DFT results

crystal & symmetry & system & experiment & method & remark & result \\
\hline
HfSnS₂Te₂ & - & isolated sheet, in-plane uniaxial ε = -3%, ⊥ shortest lattice translation & - & PET-OMat-S (machine-learned potential) & - & energy relative to the unstrained cell 2.890 meV/atom; uniaxial stress, positive in tension -0.787 N/m \\
Mo₂N & R-3m & - & Mo2N (phase not stated): formation enthalpy = -19.5 kcal/mol (298.15 K, combustion calorimetry) & DFT-r2SCAN & - & energy of formation -0.33 eV/atom \\
Ti₅C₂N₃ & R-3m & +2% (0001) biaxial strain & - & GFN1-xTB (tight binding) & - & volume 9.7 Å³/atom \\
Ge₂SSe & Pmc2₁ & - & - & rev-vdW-DF2 & - & volume 22.2 Å³/atom \\
NiAl7 & Cmmm & - & - & DFT-PBE & - & volume 15.5 Å³/atom \\
TiSn3S4Se4 & C2/m & +2% biaxial strain in the (010) plane & - & DFT-PBEsol & - & density of states within about 0.4 eV of the Fermi level 0.308 states/eV per atom; energy relative to the unstrained cell 4.053 meV/atom; mean in-plane stress, positive in tension 1.344 GPa \\
HfTi3Si4 & Pmmm & - & - & TPSS & - & density of states within about 0.2 eV of the Fermi level 0.549 states/eV per atom \\
Pb₃ZrTi₂O₉ & Cmmm & under 6 GPa & - & DFT-r2SCAN & - & mean electron mass 0.73 m_e \\
CoB & Pnma & (001) biaxial strain, ε∥ = -2.25%, ε⊥ = 0 & unstrained CoB (Pnma): band gap = 0 eV (a metal, no gap) & DFT-PBEsol & - & computed band gap 0.00 eV \\
Pb₂ZrTiO₆ & I4/m & - & - & DFT (LDA) & - & hole mass (harmonic mean over directions) 0.649 m_e \\
LuAgV₄O₁₂ & P-1 & - & - & DFT-PBEsol & doubtful & mean electron mass 2.59 m_e \\
TaNbMo₂Co₁₂ & P-6m2 & +1% (0001) biaxial strain & - & PET-OMat-S (machine-learned potential) & - & energy relative to the unstrained cell 3.552 meV/atom; mean in-plane stress, positive in tension 4.749 GPa \\
wolframite-type ScNbO4 & P2/c & - & - & DFT-PBEsol & - & density 4.854 g/cm³; mean distance to the nearest neighbour 1.940 Å; lattice constant a 4.808 Å; lattice constant b 5.665 Å; lattice constant c 5.072 Å; β of the conventional cell 91.10 ° \\
delta1-MoN & - & +2.4% (0001) biaxial strain & - & vdW-DF-cx & without LO-TO splitting & top optical phonon 484 cm-1 \\
tetragonal SrZrO₃ & I4/mcm & - & - & RPBE & - & computed band gap 3.53 eV \\
Pb₂HfTiO₆ & P4mm & - & - & DFT-PBE & - & energy of formation -2.40 eV/atom \\
ScPb₂NbO₆ & P4/mmm & - & - & WC & doubtful & mean electron mass 0.43 m_e \\
AlVAs2I2 & Amm2 & -1.5% uniaxial strain along [100] & - & PBE+D3(BJ) & - & net moment 0.00 μB/atom \\
In₂GaAlAs₄ & Pmm2 & applied [100]–[001] shear of +1.2% & - & CHGNet 0.3.0 (machine-learned potential) & - & energy relative to the unstrained cell 0.091 meV/atom; shear stress 0.082 GPa \\
LiAlSn₂O₆ & Pmm2 & - & - & DFT-PBE & - & volume 12.6 Å³/atom \\
Pb₄CdSeTe₄ & R3m & - & - & revTPSS & - & volume 31.6 Å³/atom \\
Eu₃FeO & Pm-3m & - & - & SevenNet-0 (machine-learned potential) & - & lowest optical phonon at the zone centre (negative if imaginary) -50.66 cm⁻¹ \\
CrSi₂ & I4/mmm & - & CrSi2 (P6422): volume = 12.02 Å³/atom (diffraction) & MACE-MPA-0 (machine-learned potential) & - & volume 11.8 Å³/atom \\
MgIn₂HfO₆ & P-3m1 & - & - & DFT-PBEsol & - & mean electron mass 0.29 m_e \\
IrPtNi₆Si₈ & Pm & -2.4% (001) biaxial strain & - & PET-OMat-S (machine-learned potential) & - & volume 12.6 Å³/atom \\
TiW₂NbSi₄ & Pmm2 & +2% uniaxial deformation along [010] & - & BLYP & doubtful: it relaxed to a cell whose proportions differ from the given one's by over 8% & density of states within about 0.2 eV of the Fermi level 0.572 states/eV per atom; energy relative to the unstrained cell 1.126 meV/atom; uniaxial stress, positive in tension 1.238 GPa \\
GaAl₂As₃ & P3m1 & -2.4% (0001) biaxial strain & - & GFN1-xTB (tight binding) & - & energy relative to the unstrained cell 11.01 meV/atom; mean in-plane stress, positive in tension -3.398 GPa \\
ScInAlN₃ & P3m1 & applied [1-100]–[0001] shear of +5.4% & - & HSEsol & - & computed band gap 1.90 eV \\
Y₂HfTiO₇ & Cm & - & - & DFT-PBE & doubtful & mean electron mass 5.16 m_e \\
Li2VCrO4 & C2/m & +3% uniaxial strain along [001] & - & DFT-PBE & - & lattice constant a 9.867 Å; lattice constant b 2.890 Å; lattice constant c 5.119 Å; density 4.167 g/cm³; mean distance to the nearest neighbour 2.040 Å; shortest distance from O to its first shell of neighbours 2.006 Å \\
MgCdTe2 & R3m & - & - & BLYP & - & computed smallest direct gap 1.052 eV \\
BaSrHf2O6 & Fm-3m & +3% biaxial strain in the (001) plane & - & HSE06@PBE & - & computed smallest direct gap 5.200 eV \\